First-principles data

At the r²SCAN level, FeMnSn [Pnma, orthorhombic] ((001) biaxial strain, ε∥ = -3.6%, ε⊥ = 0) shows a magnetic moment of 1.79 Bohr magnetons per atom.

At the DFT-LDA level, Co4GaInY4 [C2, monoclinic] (ferromagnetic order) (remark: doubtful) shows a mean atomic volume of 17.7 Å^3/atom.

According to r²SCAN, Au2GaLaO4 [C2/m, monoclinic] (keeping the LaAu2AlO4 lattice) has a calculated band gap of 1.24 eV.

At the r²SCAN level, La4S2SbSi [Imma, orthorhombic] shows a crystallographic density Dx of 5.480 g/cm3, an avg. NN distance rNN of 3.043 angstrom, a unit-cell edge length a of 8.711 angstrom, a b-axis length of 12.32 angstrom, a unit-cell edge length c of 8.690 angstrom and a mean S-site bond distance (CN = 6) of 3.043 angstrom.

At the GGA-PBEsol level, PdSb3Sc2 [P-4m2, tetragonal] (biaxial ε∥ = +1.5%, (001) plane) (remark: doubtful) shows an E(ε) − E(0) of 4.244 meV atom⁻¹.

According to r²SCAN, NaAg2AlF6 [Fm-3m] (at 1.5 GPa) has an electron effective mass m* of 0.49 mₑ.

At the r²SCAN level, Mo2Ta2W3 [R-3m, rhombohedral] (biaxial ε∥ = -2%, (0001) plane) shows a perpendicular strain ε⊥ along the (0001) normal of 2.470 %.

At the PBEsol+DMFT level, Pd3V [P63/mmc, hexagonal] (biaxial ε∥ = +1.5%, (0001) plane) shows a largest long-lived d-shell local moment in the paramagnetic state of 1.431 μB, a largest instantaneous d-shell magnetic moment of 2.324 μB and a ratio of the quasiparticle effective mass to the band mass of 2.260.

According to GGA-PBEsol, Ag2LiPt9 [P-3m1, trigonal] ((0001) biaxial strain, ε∥ = +1.6%, ε⊥ = 0) has a calculated band gap of 0.00 eV.

According to GGA-PBEsol, ZnY2GeN4 [I-42m] has a Voigt–Reuss–Hill shear modulus of 29.00 GPa, an aggregate Young's modulus Y (VRH) of 80.90 GPa, a C11 of 159.4 GPa, a C12 of 114.4 GPa and a C13 of 113.2 GPa.

At the GGA-PBEsol level, L12 Co3Ti shows a mean atomic volume of 11.1 Å^3/atom. In experiments on it, the volume is 11.38 Å³/atom (diffraction).

According to PET-OMat-S (machine-learned potential), Al3Ru3Ti2 [R-3m, rhombohedral] has a min. optical phonon freq. at Γ (imag. as negative) of 102.7 1/cm.